Calculated properties

Rb₂TaNbO₆ [Imm2] (same cell size and shape as K₂TaNbO₆) was studied in DFT-PBEsol (remark: without LO-TO splitting), where its highest zone-center phonon equals 896 cm-1.
Within DFT-r2SCAN, Ge₂Sn₅C [Pmm2] (remark: without LO-TO splitting) is found to have a highest zone-center phonon of 538 cm-1.
Within DFT-r2SCAN, Ag2ZnSnS4 [I-42m] (+0.5% biaxial strain in the (110) plane) (remark: without LO-TO splitting) is found to have a highest zone-center phonon of 336 cm-1.
Within MACE-MPA-0 (machine-learned potential), Pd₃HfSe₅ [R3] (remark: without LO-TO splitting) is found to have a highest zone-center phonon of 186 cm-1.
Ba₂ZrSnN₄ [I4̄] was studied in PET-OMAD-S (machine-learned potential) (remark: without LO-TO splitting), where its highest zone-center phonon equals 722 cm-1.
CaSnF₆ [Fm3̄m] (at a pressure of 4 GPa) was studied in DFT-PBEsol (remark: without LO-TO splitting), where its highest zone-center phonon equals 659 cm-1.
Within PET-OMat-S (machine-learned potential), MgPbSnS₃ [P3m1] (remark: without LO-TO splitting) is found to have a highest zone-center phonon of 266 cm-1.
Within DFT-PBEsol, Ti₂PtAu [P4/mmm] (remark: without LO-TO splitting) is found to have a highest zone-center phonon of 285 cm-1.
Ba2RuAlO6 [Fm-3m] was studied in DFT-r2SCAN (remark: not the ground state; doubtful: the differences between the cells may be largely numerical noise or rounding; without LO-TO splitting), where its highest zone-center phonon equals 724 cm-1.
MoPt₃ [Pmmn] was studied in DFT-PBEsol (remark: without LO-TO splitting), where its highest zone-center phonon equals 202 cm-1.
La₂S₂Te [Immm] was studied in DFT-r2SCAN (remark: without LO-TO splitting), where its highest zone-center phonon equals 263 cm-1.
Within PET-OMAD-S+D3(BJ) (machine-learned potential), SrGaH5 [F-43m] (remark: without LO-TO splitting) is found to have a highest zone-center phonon of 1858 cm-1.
Within DFT-PBEsol, TiFeMo [Imma] (remark: without LO-TO splitting) is found to have a highest zone-center phonon of 368 cm-1.
VNbMoP3 [R3] (-1.6% biaxial strain in the (0001) plane) was studied in SevenNet-0 (machine-learned potential) (remark: without LO-TO splitting), where its highest zone-center phonon equals 330 cm-1.
Within DFT-PBEsol, ZrHf2O6 [Cm] (remark: without LO-TO splitting) is found to have a highest zone-center phonon of 756 cm-1.
When unstrained ScSbNi2O6 (R3) is measured, the highest zone-centre phonon is 723 cm⁻¹ (polycrystal, unpolarised Raman). Within DFT-r2SCAN, ScSbNi₂O₆ [R3] ((112̄0)-plane biaxial strain: -1.5%) (remark: not the ground state; without LO-TO splitting) is found to have a highest zone-center phonon of 718 cm-1.
Within r2SCAN+D3(BJ), CdCl₂ (cadmium chloride) [P3m1] (remark: without LO-TO splitting) is found to have a highest zone-center phonon of 243 cm-1.
Within SevenNet-l3i5 (machine-learned potential), MgHg₃S₂Te₂ [Pm] ((001)-plane biaxial strain: +0.8%) (remark: without LO-TO splitting) is found to have a highest zone-center phonon of 305 cm-1.
BaPdGeSi₂ [I4mm] was studied in DFT-PBEsol (remark: without LO-TO splitting), where its highest zone-center phonon equals 302 cm-1.
Within PET-OMAD-S (machine-learned potential), Rh₂Ge [P6̄2m] (remark: without LO-TO splitting) is found to have a highest zone-center phonon of 293 cm-1.
Within SevenNet-0 (machine-learned potential), CoNiSn4 [P4/mmm] (remark: without LO-TO splitting) is found to have a highest zone-center phonon of 148 cm-1.
GaTaO₄ (gallium tantalate) [Cmmm] (+2% [100] uniaxial strain) was studied in DFT-r2SCAN (remark: without LO-TO splitting), where its highest zone-center phonon equals 809 cm-1.
TiNbZn2 [P4/mmm] (+2% uniaxial strain along [100], other dimensions held) was studied in PET-MAD-S 1.6 (machine-learned potential) (remark: without LO-TO splitting), where its highest zone-center phonon equals 283 cm-1.
Within DFT (LDA), L12 TiNi₃ [Pm3̄m] (remark: without LO-TO splitting) is found to have a highest zone-center phonon of 299 cm-1.
HfZr₂ [P6/mmm] was studied in DFT-r2SCAN (remark: without LO-TO splitting), where its highest zone-center phonon equals 160 cm-1.
chalcopyrite CuGaTe2 [I-42d] (+1.5% uniaxial strain along [001], other dimensions held) was studied in DFT-PBEsol (remark: without LO-TO splitting), where its highest zone-center phonon equals 201 cm-1.
Within DFT-PBEsol, Nb2CuC [R-3m] (remark: without LO-TO splitting) is found to have a highest zone-center phonon of 655 cm-1.
Within DFT-r2SCAN, InAlGa₂Se₆ [Cm] (remark: without LO-TO splitting) is found to have a highest zone-center phonon of 306 cm-1.
MoAs₂ (molybdenum diarsenide) [C2/m] (+4.5% [001] uniaxial strain) was studied in DFT-r2SCAN (remark: without LO-TO splitting), where its highest zone-center phonon equals 298 cm-1.
Within PET-OMAD-S+D3(BJ) (machine-learned potential), InGaAlP3 [Cm] (remark: without LO-TO splitting) is found to have a highest zone-center phonon of 434 cm-1.
InAlB₂N₄ [Pm] was studied in SevenNet-0 (machine-learned potential) (remark: without LO-TO splitting), where its highest zone-center phonon equals 1009 cm-1.
Within DFT-PBEsol, AgCu2PS4 [Pmn21] (remark: without LO-TO splitting) is found to have a highest zone-center phonon of 493 cm-1.